## orthorhombic GeS in Pnma, +1% uniaxial strain along [001]
DFT (LDA) results
conduction-band effective mass: 0.19 m_0

## Cs3As in Fm-3m, pressurized to 2 GPa
DFT-PBE results
birefringence Δn (n_e − n_o): 0.000

## SnZnNa2O4 in P-1
DFT (LDA) results
formation energy: -1.84 eV per atom

## Mo2SSe3 in P3m1
optB88-vdW results
computed band gap E_g: 0.74 eV

## Zn5S3SeTe in R3m
PET-OMat-S (machine-learned potential) results
remark: without LO-TO splitting
highest phonon wavenumber at q = 0 (without LO–TO splitting): 316 cm^-1

## CoFe2MnB2 in Cmm2
SevenNet-l3i5 (machine-learned potential) results
formation energy: -0.35 eV per atom

## InAgI2, 2D sheet, -0.8% uniaxial strain along the shortest lattice vector
HSE06@PBE results
computed lowest direct band-gap energy E_dir: 2.844 eV

## Fe2Er5B7 in Cmmm
DFT-PBE results
formation energy: -0.12 eV per atom

## W3MoSi8 in Cmmm, +1% biaxial strain in the (100) plane
DFT-r2SCAN results
cell volume per atom: 13.6 A^3/atom

## AlNiCoRu in F-43m
DFT-PBE results
cell volume per atom: 12.3 A^3/atom

## Sn2Ni3Mn3 in Pm, uniaxial [100] strain of +2.4%, laterally clamped
DFT-r2SCAN results
magnetization M: 0.61 μB/atom
expt.: unstrained Ni1.5Mn1.5Sn (alloy, Fm-3m): saturation moment per atom 1 μB (3 K, SQUID M(H) extrapolated from 7 T to zero field)

## Ti2InCsO6 in I-42m, pressurized to 4 GPa
PW91 results
cell volume per atom: 12.2 A^3/atom